{"formula": "Nb₂Mn₃Ir", "sg": "P6₃/mmc", "xc": "r2SCAN meta-GGA", "largest atomic moment [μB]": 3.05, "magnetisation [T]": 0.00, "size of the spin polarisation at Fermi level [%]": 0.00, "lead of parallel spins over the best other order [meV per magnetic atom]": -185}
{"formula": "pyrochlore dysprosium stannate", "xc": "HSE06 hybrid DFT", "volume [Å³/atom]": 12.7}
{"formula": "Al2AsP", "sg": "P-4m2", "xc": "r2SCAN+rVV10", "density [g/cm³]": 3.08, "energy above competing phases [meV/atom]": 6, "cohesive energy [eV/atom]": 4.19}
{"formula": "Sr(SeH)I", "sg": "P6₃mc", "xc": "at 0 K, r2SCAN+rVV10", "largest clamped Pockels coefficient r [pm/V]": 3.90, "largest clamped n³r [pm/V]": 24.8, "clamped n³r over the permittivity along the field in the best direction [pm/V]": 3.46}
{"formula": "L12 FePd₃", "case": "(111) surface plane", "xc": "r2SCAN meta-GGA", "surface energy [J/m2]": 1.62}
{"formula": "Rh₂Se₃", "sg": "R3̄m", "xc": "r2SCAN+rVV10", "net magnetic moment [μB/atom]": 0.00}
{"formula": "copper(I) aluminate", "sg": "I4̄2d", "xc": "r2SCAN meta-GGA", "volume [Å³/atom]": 10.9, "lab value": "CuAlO2 (R-3m): volume = 10.04 Å³/atom (diffraction)"}
{"formula": "Al₂(CN₂)₃", "sg": "R3̄c", "xc": "r2SCAN+rVV10", "formation energy [eV/atom]": -0.57}
{"formula": "Pd₅Se₄", "sg": "I4/m", "xc": "r2SCAN meta-GGA", "theoretical band gap [eV]": 0.00}
{"formula": "Mg₄Pt₂GaGe", "sg": "P6̄m2", "xc": "r2SCAN meta-GGA", "redness a* less yellowness b*": -3.1}
{"formula": "CaPt3", "sg": "Pm-3m", "xc": "r2SCAN meta-GGA", "highest zone-centre line's slope with pressure [cm⁻¹ per GPa]": 2.98, "highest zone-centre line's Grüneisen parameter": 1.81, "least Grüneisen parameter of a zone-centre line above 50 cm⁻¹": 1.81, "bulk modulus under hydrostatic pressure [GPa]": 160}
{"formula": "gamma-erbium pyrosilicate", "xc": "HSE06 hybrid DFT", "remark": "4f levels left out", "theoretical least direct gap [eV]": 6.81}
{"formula": "Ir₇Pt", "sg": "R3̄m", "xc": "r2SCAN+rVV10", "width of the hyperbolic range of photon energy [eV]": 0.00, "chroma C*": 0.0, "lightness L*": 89, "redness a*": 0.00, "yellowness b*": 0.0, "least plasma energy over polarisations [eV]": 7.22}
{"formula": "InAsO4", "sg": "P21/c", "xc": "r2SCAN meta-GGA", "shear modulus [GPa]": 105, "Young's modulus [GPa]": 268}
{"formula": "Sr₄Os₆O₁₉", "sg": "I23", "xc": "r2SCAN meta-GGA", "bulk modulus [GPa]": 135}
{"formula": "In₇Te₁₀", "sg": "R32", "case": "temperature: 300, grain: 50", "xc": "DFT (PBEsol)", "lattice thermal conductivity along c at 300 K by the Boltzmann equation in PBEsol [W/(m K)]": 0.37}
{"formula": "Fe₅Ir₄", "sg": "I4/mmm", "case": "gap: HSE06", "xc": "an index that was given by hand", "remark": "with an index that was given by hand", "mask's difference in best focus between two pitches [nm]": 10.9, "thickness for an optical density of 3 at 193 nm [nm]": 77, "contrast of the mask's dense lines [%]": 95.2, "film's refractive index n at 193 nm": 1.18, "film's extinction coefficient k at 193 nm": 1.45}
{"formula": "alpha-lithium metaaluminate", "sg": "R3̄m", "xc": "PBEsol, with the gap widened to HSE06's", "electronic permittivity with the gap widened to HSE06's": 2.8, "static permittivity with the gap widened to HSE06's": 10.9}
{"formula": "In₅Bi₃", "sg": "I4/mcm", "case": "(310) surface plane", "xc": "r2SCAN+rVV10", "work function [eV]": 4.17}
{"formula": "AlSiS", "sg": "R3̄m", "xc": "DD-r2SCANH", "excess of the least direct gap over the band gap by DD-r2SCANH [eV]": 0.70}
{"formula": "In4Se3", "sg": "Pnnm", "xc": "HSE06 hybrid DFT", "theoretical band gap [eV]": 0.82, "lab value": "band gap = 0.65 eV"}
{"formula": "Ni3RhSi4", "sg": "Pm", "case": "(111) surface, no spin", "xc": "r2SCAN meta-GGA", "surface energy [J/m2]": 1.91}
{"formula": "CsCd₂Br₅", "sg": "P2₁/m", "xc": "G0W0 with spin-orbit coupling", "theoretical band gap [eV]": 4.25}
{"formula": "mercury oxide", "sg": "Pm3̄m", "xc": "r2SCAN meta-GGA", "theoretical band gap [eV]": 0.00, "lab value": "HgO (Pnma): band gap = 2.15 eV (300 K)"}